First-principles data

Formula	Symmetry	Case	measured	Method	Remark	Result
2H-tungsten(IV) sulfide	P6$_{3}$/mmc	+2.25% [0001]/[1$\bar{1}$00] shear strain	-	PET-MAD-S 1.6+D3(BJ) (machine-learned potential)	-	lowest ω$_{opt}$(Γ) (< 0 if imaginary) 17.16 cm⁻¹
O$_{8}$P$_{2}$SrTa	C2/m	-	-	DFT-r2SCAN	-	average volume per atom 13.6 Å³/atom
Na2HgCl4	Cmmm	-	-	evGW0@r2SCAN	-	calculated energy band gap 5.07 eV
FH$_{2}$Na$_{3}$	P$\bar{3}$m1	-	-	DFT-PBEsol	-	⟨ε$_{∞}$⟩ 2.708; zero-frequency electronic refractive index (directional average) 1.646; birefringence n$_{∥}$ − n$_{⊥}$ relative to the optic axis -0.055
beta-nickel monoaluminide	-	+2% strain applied along the [110] axis	unstrained NiAl (Pm-3m): volume = 11.96 Å³/atom (diffraction)	DFT-HSE06	-	average volume per atom 11.8 Å³/atom
ordered In$_{0.8}$Al$_{0.2}$N	R3m	ε = -4.5% along [1$\bar{1}$00], all other strain components zero	-	HISS	-	calculated E$_{g}$^dir 1.770 eV; energy relative to the unstrained structure 25.99 meV per atom; stress along the uniaxial loading direction (positive for tension) -13.29 GPa
V$_{2}$H (divanadium hydride)	C222	-	-	DFT (LDA)	-	ΔE$_{f}$ -0.25 eV/atom
LaRhAs	P63/mmc	-	LaRhAs (I41md): volume = 21.84 Å³/atom (diffraction)	DFT-PBEsol	-	average volume per atom 21.3 Å³/atom
KRhTe2	R-3m	-	-	DFT-HSE06	-	calculated energy band gap 0.98 eV
CaCd$_{2}$Te$_{4}$Zn	R3m	-	-	AM05	-	calculated energy band gap 0.86 eV
MgCu2S2	R-3m	-	-	DFT-PBEsol	-	lowest ω$_{opt}$(Γ) (< 0 if imaginary) 68.95 cm⁻¹
O$_{8}$Sn$_{3}$Ti	C222	-	-	LAK	doubtful: it includes the strain energy of another functional's geometry	formation energy referenced to the I41/amd phases of TiO$_{2}$ and SnO$_{2}$ 13.04 meV per atom
WMoSe4	Cm	at 6 GPa	-	optB88-vdW	-	average volume per atom 19.5 Å³/atom
Cu$_{2}$NiPt	P4/mmm	-	-	DFT (LDA)	-	average volume per atom 11.8 Å³/atom
Mn$_{6}$NbTa$_{2}$V$_{3}$	Cmmm	-	-	DFT-PBEsol	-	D(E) averaged from about 0.4 eV below to about 0.4 eV above E$_{F}$ 0.500 states/eV per atom
Fe$_{2}$GeMn$_{4}$Si	P$\bar{4}$m2	16 GPa	-	DFT-r2SCAN	doubtful	lowest ω$_{opt}$(Γ) (< 0 if imaginary) 165.1 cm⁻¹
AsPdSb	Pmn2$_{1}$	-	-	DFT-r2SCAN	-	D(E) averaged from about 0.2 eV below to about 0.2 eV above E$_{F}$ 0.371 states/eV per atom
Ag3CuNi2Sn2	Amm2	-	-	DFT-PBEsol	-	Θ$_{D}$ (elastic) 256.1 K
CuNbNi$_{2}$	P4/mmm	lattice fixed to that of NbIr$_{2}$Cu	-	DFT-HSE06	-	lowest ω$_{opt}$(Γ) (< 0 if imaginary) 85.10 cm⁻¹
Mg$_{3}$BN$_{3}$ (magnesium boronitride)	P4/mmm	+1.2% strain applied along the [110] axis	unstrained Mg3BN3 (P63/mmc): volume = 12.46 Å³/atom (diffraction)	rSCAN	-	average volume per atom 10.6 Å³/atom
S$_{5}$TeZr$_{3}$	P3m1	-	-	optPBE-vdW	-	D(E) averaged from about 0.2 eV below to about 0.2 eV above E$_{F}$ 0.235 states/eV per atom; shear modulus (VRH average) 18.86 GPa; modulus of elasticity (Hill average) 46.64 GPa; c$_{11}$ 106.6 GPa; c$_{12}$ 22.01 GPa; c$_{13}$ 7.90 GPa
Ca2LaC2	R-3m	on the lattice of Ca2LaN2	-	DFT (LDA)	-	D(E) averaged from about 0.2 eV below to about 0.2 eV above E$_{F}$ 1.302 states/eV per atom
GeNbTi	Pmmn	-	-	DFT-HSE06	doubtful: it includes the strain energy of another functional's geometry	ΔE$_{f}$ -0.58 eV/atom
Ag$_{2}$Cl$_{6}$GePb	R3	-	-	DFT-r2SCAN	-	lattice parameter a 7.152 Å; c-axis lattice parameter 18.80 Å; ρ$_{calc}$ 4.236 g/cm3; mean distance to the closest neighbouring atom 2.553 Å
Sr2Au2PSb	Amm2	-	-	DFT-HSE06	-	average volume per atom 25.9 Å³/atom
P$_{2}$ScTa	P4/mmm	lattice fixed to that of ScZrP$_{2}$	-	DFT-r2SCAN	-	D(E) averaged from about 0.2 eV below to about 0.2 eV above E$_{F}$ 0.547 states/eV per atom; ⟨v$_{F}$⟩ 6.428 10⁵ m/s; free-carrier plasma energy averaged over all directions 5.985 eV; free-carrier plasma energy in the ab plane 5.830 eV; c-axis Drude plasma frequency 6.283 eV; product of resistivity and electron mean free path, averaged over directions 9.646 10⁻¹⁶ Ω m²
AsLuO$_{6}$Sr$_{2}$	Fm$\bar{3}$m	-	-	BLYP	-	⟨ε$_{∞}$⟩ 4.174; zero-frequency electronic refractive index (directional average) 2.043; birefringence n$_{∥}$ − n$_{⊥}$ relative to the optic axis 0.000
LuMgZn	P$\bar{6}$2m	lattice fixed to that of MgLaZn	-	DFT-PBEsol	-	calculated energy band gap 0.00 eV
NaZnSO4F	C2/c	-	-	DFT-r2SCAN	-	average volume per atom 11.6 Å³/atom
AsCd$_{2}$I	I$\bar{4}$2d	-	-	DFT-r2SCAN	-	ΔE$_{f}$ -0.46 eV/atom
AgAuSn	F$\bar{4}$3m	-	-	DFT (LDA)	-	average volume per atom 21.1 Å³/atom
AsGe$_{4}$Li$_{4}$P$_{3}$	R3m	-	-	DFT-r2SCAN	-	m$_{e}$* 0.30 m_0